Simulation summary

Within PBE, Ta3Co3C (#227) is found to have a maximum site-projected spin moment of 0.910 μB.
Ba2ZrTiO6 (#123) was studied in PBE (remark: doubtful), where its hole eff. mass (directional harmonic avg.) equals 1.158 m_0.
L12 PdFe3 (FM spin arrangement) was studied in PBE, where its atomic volume equals 12.9 A^3/atom. When PdFe3 (Pm-3m) is measured, the volume is 13.91 Å³/atom (diffraction).
HfSn2SiO8 (#65) (+3% (001) biaxial strain) was studied in revPBE, where its CBM effective mass equals 0.29 m_0.